{"compound": "orthorhombic Ti₂NbCN₂", "space_group": "No. 44", "system": "constrained to the Ti₂HfCN₂ lattice", "method": "PBEsol", "theoretical energy band gap [eV]": 0.0}
{"compound": "Na2MoO4", "space_group": "Fd-3m", "system": "-0.75% biaxial strain in the (111) plane", "method": "GLLB-SC", "theoretical minimum vertical band gap [eV]": 6.714, "measured": "unstrained Na2MoO4 (Fd-3m): optical gap = 4.57 eV (absorption edge from [F(R)hv]^2 plot, UV-Vis diffuse reflectance)"}
{"compound": "Ruddlesden-Popper Sr₂HfO₄", "space_group": "No. 139", "system": "at 4 GPa", "method": "LDA", "bulk modulus [GPa]": 164}
{"compound": "trigonal Mo₂SbTe₃", "space_group": "No. 156", "method": "r2SCAN+rVV10", "electronic density of states near the Fermi level (within about 0.4 eV) [states/eV per atom]": 0.701}
{"compound": "triclinic ScInTiSiO₇", "space_group": "No. 1", "method": "LDA", "E_form [eV atom⁻¹]": -3.1}
{"compound": "trigonal TiTa₂Nb₃N₆", "space_group": "No. 156", "system": "+1.6% (0001) biaxial strain", "method": "PET-MAD-S 1.6 (machine-learned potential)", "average volume per atom [A^3/atom]": 11}
{"compound": "trigonal Zn₂NCl", "space_group": "No. 156", "method": "PET-MAD-S 1.6+D3(BJ) (machine-learned potential)", "bulk modulus [GPa]": 59}
{"compound": "monoclinic Y₂HfTiO₇", "space_group": "No. 8", "system": "-1% (010) biaxial strain", "method": "PBEsol", "mh* (harmonic average over directions) [m₀]": 1.482}
{"compound": "SiGe", "space_group": "I-4m2", "method": "r2SCAN", "average volume per atom [A^3/atom]": 17}
{"compound": "Pb₂SSe", "system": "sheet", "method": "PBE0@PBE", "remark": "doubtful", "conduction band minimum below the vacuum level [eV]": 2.6}
{"compound": "2H-GaAs", "system": "-1.5% (0001) biaxial strain", "method": "Tersoff (force field)", "lowest zone-centre optic mode frequency (negative when imaginary) [cm⁻¹]": 91.13}
{"compound": "rhombohedral SnPbSSe", "space_group": "No. 160", "method": "LDA", "c44 [GPa]": 55.95, "ν (Hill average)": 0.254, "vL (polycrystal) [km s⁻¹]": 3.891, "transverse sound velocity vt of the polycrystalline aggregate [km s⁻¹]": 2.234, "θD from the mean sound velocity [K]": 252.5}
{"compound": "rhombohedral VCoNiSi₃", "space_group": "No. 160", "system": "uniaxial strain ε = +1.2% along [0001]", "method": "r2SCAN", "a-axis length [Å]": 3.771, "lattice parameter c [Å]": 38.08, "volumetric mass density [g/cm^3]": 5.372, "average nearest-neighbor distance [Å]": 2.319, "min. V–1NN distance [Å]": 2.308, "distance from vanadium to the furthest atom in its first coordination sphere [Å]": 2.694}
{"compound": "Y2AuCuSb4", "space_group": "P-4m2", "system": "+2% biaxial strain in the (001) plane", "method": "PET-MAD-S 1.6 (machine-learned potential)", "ΔE vs. the undeformed cell [meV/atom]": 4.858, "mean in-plane stress (negative in compression) [GPa]": 1.708}
{"compound": "CdSnPSb", "space_group": "R3m", "method": "PET-MAD-S 1.6 (machine-learned potential)", "remark": "doubtful: it includes the strain energy of another functional's geometry", "E_form [eV atom⁻¹]": -0.1}
{"compound": "monoclinic Nb₂AsP", "space_group": "No. 8", "system": "uniaxial strain ε = -1% along [100]", "method": "PBE", "distance from niobium to the furthest atom in its first coordination sphere [Å]": 2.646, "mean lateral strain ε_lat [%]": 0.285}
{"compound": "monoclinic Sn₂GeSi", "space_group": "No. 6", "method": "LDA", "electronic density of states near the Fermi level (within about 0.4 eV) [states/eV per atom]": 0.064}
{"compound": "trigonal Ti₂S₃Se", "space_group": "No. 156", "system": "constrained to the Mo₂S₃Se lattice", "method": "LAK", "electronic density of states near the Fermi level (within about 0.2 eV) [states/eV per atom]": 0.243}
{"compound": "monoclinic InGa₂AlSe₆", "space_group": "No. 8", "method": "PBEsol", "remark": "doubtful", "mh* (harmonic average over directions) [m₀]": 0.669}
{"compound": "orthorhombic TiTaRe₂", "space_group": "No. 47", "system": "-1% (010) biaxial strain", "method": "PET-OMAD-S (machine-learned potential)", "average volume per atom [A^3/atom]": 15}
{"compound": "orthorhombic PdMn₂O₄", "space_group": "No. 55", "method": "r2SCAN", "net magnetic moment μ [μ_B/atom]": 0.0}
{"compound": "hexagonal WPBr", "space_group": "No. 187", "method": "PBE+D3(BJ)", "E_form [eV atom⁻¹]": 0.1}
{"compound": "cubic perovskite SrNbO₃", "space_group": "No. 221", "system": "at 5 GPa", "method": "PET-OMat-S (machine-learned potential)", "average volume per atom [A^3/atom]": 13, "measured": "SrNbO3 (Pnma) at ambient pressure: volume = 13.07 Å³/atom (diffraction)"}
{"compound": "trigonal GaAlNP", "space_group": "No. 156", "method": "SevenNet-l3i5 (machine-learned potential)", "polycrystalline shear modulus in the Voigt-Reuss-Hill approximation [GPa]": 36.99, "VRH Young's modulus [GPa]": 98.31, "c11 [GPa]": 130.8, "c12 [GPa]": 68.48, "c13 [GPa]": 71.00, "c33 [GPa]": 192.9}
{"compound": "cubic Nb", "space_group": "No. 225", "method": "AM05", "electronic density of states near the Fermi level (within about 0.2 eV) [states/eV per atom]": 1.517, "mean Fermi speed [10⁵ m/s]": 4.923}
{"compound": "hexagonal Ba₂CuTe₃", "space_group": "No. 174", "method": "PBEsol", "a-axis length [Å]": 7.903, "lattice parameter c [Å]": 5.222, "volumetric mass density [g/cm^3]": 4.239, "average nearest-neighbor distance [Å]": 2.778}
{"compound": "hexagonal-diamond Ge", "space_group": "No. 194", "system": "+0.75% (0001) biaxial strain", "method": "GFN1-xTB (tight binding)", "remark": "without LO-TO splitting", "highest optical phonon frequency at Γ [cm⁻¹]": 228, "measured": "unstrained Ge (4-layer polytype, P63/mmc): highest zone-centre phonon = 299 cm⁻¹ (powder, Raman)"}
{"compound": "cubic RbCl", "space_group": "No. 221", "system": "-1% (110) biaxial strain", "method": "GLLB-SC", "remark": "doubtful", "mh* (harmonic average over directions) [m₀]": 1.673}
{"compound": "trigonal MnNbAs₂", "space_group": "No. 164", "system": "+1% (0001) biaxial strain", "method": "PBE", "remark": "doubtful: it relaxed to a cell whose proportions differ from the given one's by over 8%", "average volume per atom [A^3/atom]": 18}
{"compound": "monoclinic WCSe", "space_group": "No. 12", "system": "constrained to the WCS lattice", "method": "r2SCAN+rVV10", "electronic density of states near the Fermi level (within about 0.2 eV) [states/eV per atom]": 0.417}
{"compound": "orthorhombic PdNiGe₂", "space_group": "No. 26", "method": "RPBE", "electronic density of states near the Fermi level (within about 0.2 eV) [states/eV per atom]": 0.287}
{"compound": "hexagonal Li₄CTe₆O", "space_group": "No. 189", "method": "PBE+D4", "average volume per atom [A^3/atom]": 23}